First-principles data

HSE06@PBE predicts that trigonal SnSi4C5 (space group P3m1) (under biaxial strain of +1.5% in the (0001) plane, other dimensions fixed) has a calculated minimum direct band gap of 3.459 eV.
HSE predicts that trigonal Al3NP2 (space group P3m1) (in the unit cell of Ga3NP2) has a calculated minimum direct band gap of 0.910 eV.
HSE06@PBE gives In5AlAs6 (space group P-4m2) (at 6 GPa) a calculated minimum direct band gap of 1.070 eV.
HSE06@PBE gives 3R-MoSSe (space group R3m) (-3% biaxial strain in the (0001) plane, other dimensions held) a calculated minimum direct band gap of 2.445 eV.
HSE06@PBE predicts that rhombohedral MgZnO2 (magnesium zinc oxide) (space group R3m) ((0001)-plane biaxial strain: +1.5%) has a calculated minimum direct band gap of 3.287 eV. As measured, MgZnO2 (alloy, P63mc) has a band gap of 4.5 eV (film).
HSE03 predicts that orthorhombic W2MoSi6 (tungsten molybdenum silicide) (space group C222) ((010)-plane biaxial strain: -2%) (remark: doubtful: the gap is so narrow that the bands may be crossed or inverted) has a calculated minimum direct band gap of 0.675 eV.
HSE predicts that trigonal Cd3SSeTe (space group P3m1) has a calculated minimum direct band gap of 0.828 eV.
GGA-PBEsol gives rhombohedral In2Ga2AlP5 (indium gallium aluminum phosphide) (space group R3m) (under biaxial strain of -3.6% in the (0001) plane, other dimensions fixed) a calculated minimum direct band gap of 0.995 eV.
MS2 gives tetragonal CaCu2O2 (calcium copper oxide) (space group I41/amd) (in the unit cell of SrCu2O2) a calculated minimum direct band gap of 1.593 eV.
HSE gives monoclinic ScInAl2N4 (scandium indium aluminum nitride) (space group Pm) (in the unit cell of ScGaAl2N4) a calculated minimum direct band gap of 3.961 eV.
HSE06@PBE gives orthorhombic BaPbZr2O6 (barium lead zirconium oxide) (space group Amm2) ((001)-plane biaxial strain: +2.4%) a calculated minimum direct band gap of 4.856 eV.
GGA-PBE gives rhombohedral GaAlAs2 (gallium aluminum arsenide) (space group R3m) (in the unit cell of GaAlP2) a calculated minimum direct band gap of 1.398 eV.
GLLB-SC predicts that trigonal As2Te2ClI (space group P3m1) has a calculated minimum direct band gap of 1.282 eV.
rVV10 predicts that hexagonal Mo3SnS8 (molybdenum tin sulfide) (space group P-6m2) (remark: doubtful: the gap is so narrow that the bands may be crossed or inverted) has a calculated minimum direct band gap of 1.063 eV.
r2SCAN+D3(BJ) gives antifluorite Ca2Si a calculated minimum direct band gap of 0.761 eV. As measured, Ca2Si (Pnma) has a band gap of 0.9 eV (298 K, from conductivity slope or optical absorption edge, not stated which).
HSE06@PBE gives InGaSSe (space group P-6m2) (-3% uniaxial strain along [1-100]) a calculated minimum direct band gap of 1.521 eV.
HSE gives cubic Cs2SnCl6 (cesium tin chloride) (space group Fm-3m) (pressure: 1 GPa) a calculated minimum direct band gap of 3.868 eV. Experiment gives Cs2SnCl6 (cubic vacancy-ordered perovskite, Fm-3m) at ambient pressure an optical gap of 4.4 eV (powder, optical absorption).
GGA-PBEsol gives monoclinic Sc4InN5 (scandium indium nitride) (space group C2/m) a calculated minimum direct band gap of 1.303 eV.
revPBE gives trigonal ScBiIn2O6 (scandium bismuth indium oxide) (space group P-3m1) (in the unit cell of YBiIn2O6) a calculated minimum direct band gap of 2.120 eV.
r2SCAN+D3(BJ) gives a sheet of Bi2S3 (bismuth sulfide) a calculated minimum direct band gap of 1.781 eV.
GGA-PBE predicts that tetragonal Mg3Cd2O5 (magnesium cadmium oxide) (space group I4/mmm) (under biaxial strain of +2.4% in the (100) plane, other dimensions fixed) has a calculated minimum direct band gap of 1.808 eV.
HSE06@PBE predicts that monoclinic ZrCl4 (zirconium chloride) (space group P2/c) has a calculated minimum direct band gap of 5.197 eV.
GGA-PBEsol gives rhombohedral YSc2Ga2N5 (yttrium scandium gallium nitride) (space group R-3m) a calculated minimum direct band gap of 1.518 eV.
r²SCAN gives monoclinic YIn2N3 (yttrium indium nitride) (space group C2/c) ((001)-plane biaxial strain: -1.5%) a calculated minimum direct band gap of 1.596 eV.